DFT results

## Cs3RhH4 [I4/mmm, no. 139]
HSE results
computed direct gap E_g^dir: 1.96 eV

## PdPtBr8 [I-4]
HSE results
computed direct gap E_g^dir: 1.46 eV

## chalcopyrite BeCN2
r²SCAN results
computed direct gap E_g^dir: 4.36 eV

## K2MnV2O7 [C2/m]
r2SCAN+U results
computed direct gap E_g^dir: 2.41 eV

## C4H6S4 [P-1, no. 2]
r2SCAN+D4 results
computed direct gap E_g^dir: 1.07 eV

## CuMnCl4 [I-4, no. 82]
r²SCAN results
computed direct gap E_g^dir: 0.73 eV

## RbNaMgO2 [C2/c, no. 15]
HSE results
computed direct gap E_g^dir: 4.26 eV

## KBe2(BO3)F2 [R32, no. 155]
HSE results
computed direct gap E_g^dir: 8.13 eV
observed: optical gap = 9.7 eV (7 K, lowest)

## Ni2FeCl6 [P-31m]
GGA-PBE results
computed direct gap E_g^dir: 0.19 eV

## RbTaF6 [R-3]
r²SCAN results
computed direct gap E_g^dir: 7.14 eV

## Ag2AuSbTe3 [Cc, no. 9]
HSE results
computed direct gap E_g^dir: 1.38 eV

## La2CuFeO6 [R-3, no. 148]
r2SCAN+U results
computed direct gap E_g^dir: 1.00 eV

## calcite-type InBO3
HSE results
computed direct gap E_g^dir: 5.28 eV

## TlCaHfF7 [Cmcm, no. 63]
r2SCAN0 results
computed direct gap E_g^dir: 7.74 eV
computed E_gap with SO coupling: 7.39 eV
density ρ: 5.72 g/cc
E_hull (compound itself excluded from the hull): -4 meV atom⁻¹

## Al2Se2S [Imm2]
HSE results
computed direct gap E_g^dir: 3.18 eV

## TlS [Cmce, no. 64]
HSE results
computed direct gap E_g^dir: 0.95 eV
observed: TlS (TlS II, α-NaFeO2 type, R-3m): optical gap = 1.0 eV (298 K, metastable high-pressure phase, measured at ambient pressure; approximate, ±0.1 eV, optical absorption)